Simulation summary

* InGa3P2Sb2 (space group Pm, #6), -4.5% uniaxial strain along [100]: HSEsol atomic volume 24.2 A^3/atom
* Sr3Ga3Ge2SbO14 (space group P321, #150), +3% biaxial strain in the (0001) plane: r²SCAN+D3(BJ) atomic volume 13.9 A^3/atom
* AlGa3GeO8 (space group Cm): DFT (PBEsol) atomic volume 10.6 A^3/atom
* AgZn2InO4 (space group I-42m, #121), -3% uniaxial strain along [110]: r²SCANh atomic volume 13.6 A^3/atom
* In6TeS5 (space group Cm): PET-OMAD-S+D3(BJ) (machine-learned potential) atomic volume 26.3 A^3/atom
* HfPd2O6 (space group P-31m, #162): r2SCAN meta-GGA atomic volume 11.2 A^3/atom
* H4PbNCl3 (space group R3), at 8 GPa: r2SCAN meta-GGA atomic volume 16.2 A^3/atom
* Nb2WMo (space group Fm-3m, #225): PET-MAD-S 1.6 (machine-learned potential) atomic volume 17.0 A^3/atom
* HfSe2Br2 (space group C2/m, #12): vdW-DF-C09 atomic volume 25.5 A^3/atom
* TiNb5W2Al4 (space group I4mm): MACE-MPA-0 (machine-learned potential) atomic volume 16.7 A^3/atom
* La2IrNi (space group R3m, #160): r²SCAN+D3(BJ) atomic volume 27.2 A^3/atom
* ScZn2Ge (space group P4/mmm, #123): r²SCAN+SOC atomic volume 16.3 A^3/atom
* Cd6ZnS7 (space group R3m): DFT (PBEsol) atomic volume 23.9 A^3/atom
* PtAg2 (space group I4/mmm, #139): DFT (PBEsol) atomic volume 15.9 A^3/atom
* CdSnSe2 (space group P4/mmm, #123): PBEsol+D3(BJ) atomic volume 23.3 A^3/atom
* YRuSi (space group P4/nmm, #129): DFT-LDA atomic volume 18.4 A^3/atom
* CdHg2ZnTe3S (space group Pm, #6): DFT (PBEsol) atomic volume 30.2 A^3/atom
* Sn5Si7 (space group Cm, #8), at 1.5 GPa: HSE06 hybrid DFT atomic volume 26.7 A^3/atom
* AgAl (space group Pm, #6): DFT (PBEsol) atomic volume 16.2 A^3/atom; vs measured: AgAl (R-3m): volume 17.18 Å³/atom (diffraction)
* CaSn2Sb (space group P4/mmm, #123), -1.5% biaxial strain in the (001) plane: r2SCAN meta-GGA atomic volume 26.6 A^3/atom
* Sn3SSeTe (space group Cm, #8): MACE-MPA-0 (machine-learned potential) atomic volume 28.7 A^3/atom
* ZnSnSbP (space group Cc, #9): N12 atomic volume 26.2 A^3/atom
* VGaRu2 (space group P4/mmm, #123): HSE12s atomic volume 13.1 A^3/atom
* Ta2AsP (space group R3m, #160): r2SCAN meta-GGA atomic volume 16.8 A^3/atom